According to DFT (PBE), a sheet of HfSSe (+1.5% biaxial strain in its plane) has a frequency of the lowest Γ-point optical mode (negative values denote imaginary frequencies) of 103.0 1/cm.
According to PET-OMAD-S (machine-learned potential), tungsten triselenide (space group P4/nmm, No. 129) has an average volume per atom of 32.4 Å³ per atom.
According to MACE-MPA-0 (machine-learned potential), MnFe2 (space group P-3m1, No. 164) (+1.5% biaxial strain parallel to (0001)) has an average volume per atom of 11.4 Å³ per atom.
At the SevenNet-l3i5 (machine-learned potential) level, ordered Si0.5Ge0.25Sn0.25 (space group P3m1, No. 156) (+1.6% biaxial strain parallel to (11-20)) shows an E_strain of 4.208 meV per atom and a mean in-plane stress σ∥ (positive = tensile) of 1.676 GPa.
At the WC level, Nb2Zr2TiN5 (space group R-3m) shows an average volume per atom of 10.9 Å³ per atom.
At the PET-OMat-S (machine-learned potential) level, Ag5CuSn2 (space group Pm, No. 6) shows a VRH shear modulus G of 15.29 GPa and a Hill-averaged Young's modulus of 42.94 GPa.
According to PBE+U, Pb3Fe2WO9 (space group P-3m1, No. 164) has a highest spin moment of any atom of 4.250 μB.
According to HSE06@PBE, ZrSn2S6 (space group C2/m, No. 12) has a calculated direct band gap of 1.981 eV.
At the DFT (PBEsol) level, titanium dioxide (space group Fd-3m, No. 227) (+2.4% biaxial strain parallel to (001)) (remark: without LO-TO splitting) shows a highest-frequency Γ mode without LO–TO splitting of 974 1/cm. In experiments on unstrained TiO2 (rutile, P42/mnm), the highest zone-centre phonon is 826 cm⁻¹ (Raman-active B2g mode).
According to DFT (PBE), L10 FePt (space group P4/mmm) (at 5 GPa) has an average DOS within approximately ±0.2 eV of the Fermi level of 0.649 states/eV per atom, an avg. Fermi velocity vF of 5.145 10⁵ m/s, a spin polarisation of the electronic states near the Fermi level of -38.53 %, a highest spin moment of any atom of 2.903 μB, a Drude plasma energy ħω_p averaged over directions of 6.586 eV and a bare in-plane plasma frequency ωp,ab of 6.836 eV. Experiment gives FePt (P4/mmm) an ordered moment of 2.8 μB (for Fe, by neutron diffraction, on a bulk sample).
At the r2SCAN meta-GGA level, ordered In0.5Ga0.5P (space group P-4m2, No. 115) shows a calculated direct band gap of 1.416 eV. When In0.5Ga0.5P (alloy, F-43m) is measured, the band gap is 1.98 eV.
According to DFT-LDA, ordered PbSe0.5Te0.5 (space group R-3m, No. 166) (-1% biaxial strain parallel to (0001)) (remark: without LO-TO splitting) has a highest-frequency Γ mode without LO–TO splitting of 128 1/cm.
According to Stillinger-Weber (force field), Hg6SSe5 (space group P3m1, No. 156) has a VRH shear modulus G of 19.61 GPa, a Hill-averaged Young's modulus of 52.48 GPa, an elastic constant C11 of 81.87 GPa, an elastic constant C12 of 42.39 GPa, an elastic constant C13 of 38.20 GPa and an elastic constant C33 of 85.58 GPa.
At the DFT (PBEsol) level, PdAu2In (space group P3m1, No. 156) (under 8 GPa pressure) shows an average DOS within approximately ±0.2 eV of the Fermi level of 0.370 states/eV per atom and an avg. Fermi velocity vF of 7.488 10⁵ m/s.
At the HSE06 hybrid DFT level, gadolinium oxybromide (space group P4/nmm, No. 129) (ε_biax = -3% in the (001) plane, all other strains zero) shows a calculated band gap of 5.47 eV.
According to MACE-MPA-0 (machine-learned potential), HfZr2S6 (space group Immm, No. 71) has a frequency of the lowest Γ-point optical mode (negative values denote imaginary frequencies) of 11.38 1/cm.